Crystal, Space group, System, measured, Functional, Remark, Result
MgCd₂ZnTe₄, "Cm, No. 8", "+1% strain along [001], no Poisson relaxation", -, PBE, -, harmonic average of the effective mass of holes over crystal directions 0.208 m_e; total energy per atom referenced to zero strain 0.498 meV per atom; applied uniaxial stress (σ > 0 for tension) 0.589 GPa
ordered Si₂.₅Ge₀.₅N₄, "Pm, No. 6", "biaxial ε∥ = +3%, (001) plane", -, r²SCAN, -, harmonic average of the effective mass of holes over crystal directions 1.039 m_e; average in-plane stress (σxx + σyy)/2 (tensile > 0) 13.11 GPa
Ga2SeS, P-6m2, -, -, PBE+D3(BJ), -, harmonic average of the effective mass of holes over crystal directions 0.283 m_e
ordered Mg₀.₅Zn₀.₅Se, "R3̄m, No. 166", -, -, LDA, doubtful, harmonic average of the effective mass of holes over crystal directions 0.534 m_e
Ga₆PAs₅, "P3m1, No. 156", "biaxial ε∥ = +1.2%, (101̄0) plane", -, r²SCAN, -, harmonic average of the effective mass of holes over crystal directions 0.148 m_e; total energy per atom referenced to zero strain 3.111 meV per atom; average in-plane stress (σxx + σyy)/2 (tensile > 0) 1.935 GPa
CsBSe₃, "P2₁/c, No. 14", -3% uniaxial strain parallel to [010], -, PBEsol, doubtful, harmonic average of the effective mass of holes over crystal directions 1.172 m_e
HfZrSi₂O₈, "I4̄m2, No. 119", "+2.4% strain along [100], no Poisson relaxation", -, PBE, -, harmonic average of the effective mass of holes over crystal directions 2.342 m_e; total energy per atom referenced to zero strain 6.714 meV per atom; applied uniaxial stress (σ > 0 for tension) 8.216 GPa
TiO2(B), C2/m, +2.4% uniaxial strain along [010], "unstrained TiO2 (anatase, I41/amd): hole mass = 0.8 m_e", LDA, -, harmonic average of the effective mass of holes over crystal directions 3.557 m_e; total energy per atom referenced to zero strain 5.394 meV per atom; applied uniaxial stress (σ > 0 for tension) 6.268 GPa
BiSbTe₃, -, two-dimensional crystal, -, PBE+D3, -, harmonic average of the effective mass of holes over crystal directions 0.525 m_e
ordered GaSe₀.₇₅S₀.₂₅, "P3m1, No. 156", "biaxial ε∥ = -3%, (0001) plane", -, LDA, -, harmonic average of the effective mass of holes over crystal directions 0.337 m_e
Ba₂ZrTiO₆, "Fm3̄m, No. 225", -1% uniaxial strain parallel to [111], -, r²SCAN, doubtful, harmonic average of the effective mass of holes over crystal directions 1.251 m_e
In₂GeSiO₇, "Cm, No. 8", -1% uniaxial strain parallel to [100], -, PBEsol, doubtful, harmonic average of the effective mass of holes over crystal directions 2.124 m_e
NaBiTe₂, "Fdd2, No. 43", -, -, PBE, doubtful, harmonic average of the effective mass of holes over crystal directions 0.352 m_e
ordered Ge₁.₅Si₁.₅N₄, "R3, No. 146", "biaxial ε∥ = -1.2%, (101̄0) plane", -, PBE, doubtful, harmonic average of the effective mass of holes over crystal directions 1.443 m_e; total energy per atom referenced to zero strain 4.437 meV per atom
Sn3SiO8, R-3, +1% uniaxial strain along [11-20], -, mBJ, doubtful, harmonic average of the effective mass of holes over crystal directions 2.391 m_e
orthorhombic germanium monosulfide, -, "biaxial ε∥ = -1.2%, (100) plane", "unstrained GeS (orthorhombic layered, Pnma): hole mass = 1.59 m_e (along b, 77 K, ARPES)", GLLB-SC, -, harmonic average of the effective mass of holes over crystal directions 0.577 m_e